crystal  space group  system  theory  remark  result  experiment
Hg4MgZnSe4Te2  C222  -  DFT (r2SCAN)  -  cell volume per atom 29.6 Å³/atom  -
Nb2AuC  R-3m  +0.5% biaxial strain in the (10-10) plane  DFT (r2SCAN)  -  lattice constant a 3.159 Å; c lattice constant 20.89 Å; density 10.84 g/cc; average distance from each atom to its closest neighbor 2.363 Å; minimum first-shell coordination distance d_min of Nb 2.172 Å; maximum first-shell Nb–neighbour separation r_max 2.180 Å  -
Al3Pt2  #139  -  DFT-PBEsol  without LO-TO splitting  highest phonon wavenumber at q = 0 (without LO–TO splitting) 416 cm^-1  -
In4PSb3  #160  (0001) in-plane biaxial strain of -4.5%  DFT (r2SCAN)  -  out-of-plane strain normal to (0001) 2.788 %  -
Al5Sb3Se3  Pmm2  -  DFT-PBEsol  doubtful  static dielectric constant κ 11.1  -
SnCsFBr2  #11  -  DFT-PBEsol  -  average high-frequency dielectric constant 4.080; long-wavelength refractive index n∞ averaged over polarisation directions 2.020  -
Ti3MgN  #221  -  DFT (r2SCAN)  -  bulk resistivity at room temperature 37.7 uOhm cm  -
AlIn2Sc2N5  #166  at 3 GPa  DFT-PBEsol  without LO-TO splitting  highest phonon wavenumber at q = 0 (without LO–TO splitting) 671 cm^-1  -
CsLiAg2Te2  P-3m1  -  DFT-PBEsol  without LO-TO splitting  highest phonon wavenumber at q = 0 (without LO–TO splitting) 223 cm^-1  -
AlK3P2  #72  (001) in-plane biaxial strain of +1.6%  DFT (r2SCAN)  doubtful  static dielectric constant κ 10.3  -
ZnAu2Ba2  #71  lattice fixed to that of Ba2Rh2Zn  DFT (LDA)  -  density of states within about 0.2 eV of the Fermi energy 0.537 states/eV per atom  -
GaSb  R-3m  -  PET-OMAD-S (machine-learned potential)  without LO-TO splitting  highest phonon wavenumber at q = 0 (without LO–TO splitting) 238 cm^-1  GaSb (F-43m): highest zone-centre phonon = 226 cm⁻¹ (by Raman scattering, on a bulk sample)